Simulation summary

## NbRu2Ag (Fm-3m)
DFT-PBE results
V/N: 15.7 Å³/atom

## rhombohedral CdTiBi2 (No. 166)
DFT-PBEsol results
V/N: 25.1 Å³/atom

## orthorhombic Eu2Pd3P5 (No. 72)
PBE+U results
V/N: 18.1 Å³/atom

## monoclinic BiSbS3 (No. 5), +2.4% biaxial strain parallel to (100)
DFT-PBE results
V/N: 29.8 Å³/atom

## orthorhombic Au3Sb2Sn (No. 65)
DFT-PBEsol results
V/N: 22.1 Å³/atom

## orthorhombic Mo5Ni (No. 65), at a pressure of 7.5 GPa
DFT-PBEsol results
V/N: 14.2 Å³/atom

## Ca3ZrHf2O9 (P4/mmm)
DFT-PBEsol results
V/N: 13.6 Å³/atom

## monoclinic ordered Mg0.375Cd0.125Zn0.5O (No. 6), -1.5% biaxial strain parallel to (001)
MACE-MPA-0+D3(BJ) (machine-learned potential) results
V/N: 12.3 Å³/atom

## Tm6Co2Ga (Immm)
DFT-PBE results
V/N: 23.1 Å³/atom

## α-NbPd3, +2.4% biaxial strain parallel to (100)
DFT-PBE results
V/N: 15.9 Å³/atom
expt.: unstrained NbPd3 (I4/mmm): volume 14.90 Å³/atom (diffraction)

## HfTiO4 (I-4m2), +2.4% biaxial strain in the (001) plane
PET-MAD-S 1.6 (machine-learned potential) results
V/N: 12.9 Å³/atom

## orthorhombic GaBAsSb (No. 25)
MACE-MPA-0 (machine-learned potential) results
remark: doubtful: it relaxed to a cell whose proportions differ from the given one's by over 8%
V/N: 20.5 Å³/atom

## orthorhombic K2AuAs (No. 63), -2% biaxial strain parallel to (001)
PET-MAD-S 1.6 (machine-learned potential) results
V/N: 28.9 Å³/atom

## Fe3PtNi3 (R3m), +2.4% biaxial strain in the (0001) plane
PET-OMat-S (machine-learned potential) results
V/N: 12.5 Å³/atom

## LiCu3 (I4/mmm)
PET-MAD-S 1.6 (machine-learned potential) results
V/N: 11.5 Å³/atom

## rhombohedral ordered ZnS0.6Se0.4 (No. 160)
DFT-PBE results
V/N: 21.5 Å³/atom